Relaxed structures from a DFT study of BP (F-43m) with Si on 1.56% of the B sites (6.7×10²⁰ cm⁻³); periodic array of neutral dopants, at the undoped r2SCAN lattice

They can include metastable forms, forms that only their symmetry keeps from distorting, and reference structures, such as a clean host or a free molecule. Many lattices were held, and may come from another functional.

A doped cell (63 B, 64 P and 1 Si atoms), relaxed in r2SCAN on the undoped crystal's lattice:
128
Lattice="0 9.0723 9.0723 9.0723 0 9.0723 9.0723 9.0723 0" pbc="T T T"
Si 0 0 0
P 3.419 3.419 1.135
P 5.653 5.653 1.135
P 1.248 1.248 1.248
P 7.824 7.824 1.248
P 3.419 1.135 3.419
P 1.135 3.419 3.419
P 5.67 3.402 3.402
P 3.402 5.67 3.402
P 7.937 5.653 3.419
P 5.653 7.937 3.419
P 10.206 7.938 3.412
P 7.938 10.206 3.412
B 4.536 4.536 4.536
B 6.804 6.804 4.54
B 11.342 6.802 4.539
B 9.072 9.072 4.542
B 6.802 11.342 4.539
B 11.34 11.34 4.54
P 5.653 1.135 5.653
P 3.402 3.402 5.67
P 7.937 3.419 5.653
P 1.135 5.653 5.653
P 5.67 5.67 5.67
P 10.206 5.671 5.671
P 3.419 7.937 5.653
P 7.938 7.938 5.673
P 12.473 7.938 5.671
P 5.671 10.206 5.671
P 10.207 10.207 5.673
P 7.938 12.473 5.671
B 6.804 4.54 6.804
B 11.342 4.539 6.802
B 4.54 6.804 6.804
B 9.073 6.805 6.805
B 13.606 6.802 6.802
B 6.805 9.073 6.805
B 11.34 9.072 6.805
B 4.539 11.342 6.802
B 9.072 11.34 6.805
B 13.604 11.34 6.804
B 6.802 13.606 6.802
B 11.34 13.604 6.804
P 7.824 1.248 7.824
P 1.248 7.824 7.824
P 5.653 3.419 7.937
P 10.206 3.412 7.938
P 3.419 5.653 7.937
P 7.938 5.673 7.938
P 12.473 5.671 7.938
P 5.673 7.938 7.938
P 10.206 7.939 7.939
P 14.733 7.938 7.938
P 3.412 10.206 7.938
P 7.939 10.206 7.939
P 12.471 10.207 7.938
P 5.671 12.473 7.938
P 10.207 12.471 7.938
P 7.938 14.733 7.938
B 9.072 4.542 9.072
B 6.805 6.805 9.073
B 11.34 6.805 9.072
B 4.542 9.072 9.072
B 9.072 9.072 9.072
B 13.603 9.072 9.072
B 6.805 11.34 9.072
B 11.34 11.34 9.073
B 15.843 11.374 9.079
B 9.072 13.603 9.072
B 13.609 13.609 9.076
B 11.374 15.843 9.079
P 7.938 3.412 10.206
P 5.671 5.671 10.206
P 10.207 5.673 10.207
P 3.412 7.938 10.206
P 7.939 7.939 10.206
P 12.471 7.938 10.207
P 5.673 10.207 10.207
P 10.206 10.206 10.206
P 14.733 10.206 10.206
P 7.938 12.471 10.207
P 12.473 12.473 10.206
P 10.206 14.733 10.206
B 6.802 4.539 11.342
B 11.34 4.54 11.34
B 4.539 6.802 11.342
B 9.072 6.805 11.34
B 13.604 6.804 11.34
B 6.805 9.072 11.34
B 11.34 9.073 11.34
B 4.54 11.34 11.34
B 9.073 11.34 11.34
B 13.606 11.342 11.342
B 6.804 13.604 11.34
B 11.342 13.606 11.342
B 15.843 9.079 11.374
B 18.138 11.374 11.374
B 9.079 15.843 11.374
B 11.374 18.138 11.374
P 7.938 5.671 12.473
P 5.671 7.938 12.473
P 10.207 7.938 12.471
P 7.938 10.207 12.471
P 12.473 10.206 12.473
P 10.206 12.473 12.473
P 14.742 12.475 12.475
P 12.475 14.742 12.475
B 6.802 6.802 13.606
B 11.34 6.804 13.604
B 9.072 9.072 13.603
B 13.609 9.076 13.609
B 6.804 11.34 13.604
B 11.342 11.342 13.606
B 9.076 13.609 13.609
B 13.609 13.609 13.609
B 18.141 13.609 13.609
B 13.609 18.141 13.609
P 7.938 7.938 14.733
P 10.206 10.206 14.733
P 12.475 12.475 14.742
P 14.742 14.742 14.742
B 11.374 9.079 15.843
B 9.079 11.374 15.843
B 18.138 15.843 15.843
B 15.843 18.138 15.843
B 11.374 11.374 18.138
B 13.609 13.609 18.141
B 15.843 15.843 18.138
